First-principles data

Compound	Space group	Case	Functional	Remark	Result	measured
ordered Cd0.5Zn0.5SiAs2	I-4, #82	+1% (100) biaxial strain	HSE06	-	calculated smallest direct gap 1.602 eV; energy relative to the unstrained cell 1.587 meV/atom; mean in-plane stress, positive in tension 1.101 GPa	-
ordered In0.4Ga0.2Al0.4Sb	I-4m2, #119	-	HSE06	-	calculated smallest direct gap 0.990 eV	-
ordered Sn0.25Ge0.75O	Pm, #6	-	N12-SX	-	calculated smallest direct gap 2.466 eV	-
lead tin sulfide (Pb4SnS5)	R-3m, #166	constrained to the Pb4SnSe5 lattice	LDA	doubtful: the gap is so narrow that the bands may be crossed or inverted	calculated smallest direct gap 0.139 eV	-
post-aragonite SrCO3	-	-	DD-r²SCANH	-	calculated smallest direct gap 8.634 eV	-
w-BN	-	uniaxial strain ∥ [11-20]: -1.5%	HSE06	-	calculated smallest direct gap 9.891 eV	BN (hexagonal (layered), P63/mmc): smallest direct gap = 6.42 eV (film, 300 K, photocurrent excitation spectroscopy)
KRbNaInF6	F-43m, #216	-	N12-SX	-	calculated smallest direct gap 7.691 eV	-
potassium zirconium fluoride (KZrF5)	Immm, #71	under biaxial strain of -1.5% in the (001) plane, other dimensions fixed	DD-r²SCANH	-	calculated smallest direct gap 12.78 eV	-
lithium niobium oxide (LiNbO3)	P4mm, #99	-	LAK	-	calculated smallest direct gap 3.172 eV	LiNbO3 (R3c): smallest direct gap = 4.0 eV (single crystal, 298 K, direct transition)
LuFCl2	C2/c, #15	-	HSE06	-	calculated smallest direct gap 6.422 eV	-
cesium rubidium rhenium oxide (CsRb2ReO4)	I-4, #82	+0.8% (001) biaxial strain	PBEsol	-	calculated smallest direct gap 2.049 eV	-
ordered PbS0.25Se0.5Te0.25	R3m, #160	+1.5% (11-20) biaxial strain	r²SCAN+SOC	-	calculated smallest direct gap 0.345 eV	-
Ga3BP4	R3m, #160	-	HISS	-	calculated smallest direct gap 1.956 eV	-
magnesium tin oxide (MgSnO3)	C2/m, #12	-	r²SCANh	-	calculated smallest direct gap 3.834 eV	-
lithium copper hafnium bromide (LiCuHfBr6)	R3, #146	applied [1-100]–[0001] shear of +0.75%	DD-PBE0	-	calculated smallest direct gap 4.200 eV	-
calcium lead selenide (CaPbSe2)	R-3m, #166	-	RS-DDH	-	calculated smallest direct gap 1.996 eV	-